DFT results

LiPd2Ga (I4/mmm) / r2SCAN meta-GGA / r2SCAN electron-phonon resistivity at room temperature in the lowest-resistivity direction 3.42 μΩ cm / resistivity anisotropy ρ_max/ρ_min (r2SCAN) 1.90 / electrical resistivity due to phonon scattering at 77 K, calculated with Ziman's formula and the r2SCAN functional 0.86 μΩ cm / temperature coefficient of resistivity (TCR) due to electron-phonon scattering at room temperature, calculated with r2SCAN 0.363 % per K / r2SCAN Drude scattering time τ at room temperature 19.7 fs / r2SCAN plasma frequency 7.05 eV
C-type O3Sc2 / r²SCANh / ΔHf -3.90 eV/atom [lab value: formation enthalpy = -1908 kJ/mol (298 K, Kubaschewski thermochemical tables)]
MnO4Ti (No. 26) / r²SCAN+U / average volume per atom 10.8 Å3/atom
Be2ZnPo3 (Fdd2) / HSE06 hybrid DFT / computed energy band gap 1.68 eV
CuTi2BSe2 (P3m1), spin-orbit: if heavy / linear response in r²SCAN / EPC constant λ 0.32
C15 TaV2 (No. 227) / r2SCAN meta-GGA / B0 208 GPa [lab value: bulk modulus = 194 GPa (resonant ultrasound spectroscopy)]
InSe2Tl (No. 227) / r2SCAN meta-GGA / calculated density 7.37 g/cc / E_compound − E_competing phases 74 meV per atom / atomisation energy per atom 2.99 eV/atom [lab value: InSe2Tl (tetragonal, I4/mcm): density = 7.18 g/cm³ (single crystal, 293 K)]
Ba3O9Tb4 (No. 4) / r2SCAN meta-GGA / ΔHf -3.46 eV/atom
HfTi2N3 (P-3m1), spin-orbit: if heavy / Eliashberg theory (on r²SCAN's linear response, with PBEsol's spin-orbit correction) / superconducting critical temperature Tc from the isotropic Eliashberg equations 11.7 K / anisotropic Eliashberg Tc with the r2SCAN functional (incl. SOC correction, if any) 11.9 K / EPC constant λ 0.80 / Allen-Dynes logarithmic average frequency ωln (r2SCAN, any SOC correction included) 29.1 meV / γ (r2SCAN, with SOC correction if any) 9.13 mJ/(mol K²) / clean-limit λL (r2SCAN, SOC-corrected where applicable) 40 nm
GaSi2Se (P-3m1) / r²SCAN+rVV10 / B0 46 GPa
wurtzite SZn (No. 186), temperature: 300 / Boltzmann equation in r²SCAN / orientationally averaged κ_lat at room temperature from r2SCAN 36.8 W/mK / smallest eigenvalue of the κL tensor at room temperature (r2SCAN-BTE) 36.33 W/mK / highest-to-lowest directional ratio of lattice thermal conductivity κl at room temperature obtained by solving the BTE with r2SCAN force constants 1.04 / average relative linewidth ⟨Γ/ω⟩ at room temperature from the r2SCAN phonon Boltzmann equation 1.85 % / fraction of the phonon thermal conductivity carried by interband tunneling at room temperature (r2SCAN BTE) 0.20 % [lab value: SZn (cubic, F-43m): thermal conductivity = 27 W/(m K) (single crystal, undoped)]
SrCaSe2 (R-3m) / r²SCAN+rVV10 / modulus of rigidity (G) 33 GPa / elastic modulus 82 GPa
Ag3Cu3Pa4Ta2N12 (P-62m) / HSE06 hybrid DFT / computed energy band gap 1.85 eV
SnTe3O8 (Ia-3) / HSE06 hybrid DFT / average volume per atom 15.2 Å3/atom [lab value: volume = 14.42 Å³/atom (diffraction)]
CdMgSb2 (No. 14), temperature: 600, bands: hse06, carriers: electrons, doping: 19 / r²SCAN's bands fitted to HSE06's (with spin-orbit coupling) / electronic band gap used (HSE06 hybrid functional, spin-orbit effects included) 0.87 eV
H5HoNiSr (No. 57) / Meep, on r²SCAN with the gap of HSE06 / wire-grid extinction ratio (ER) at λ = 193 nm 33.6 dB / transmission of the wire grid at 193 nm 28 %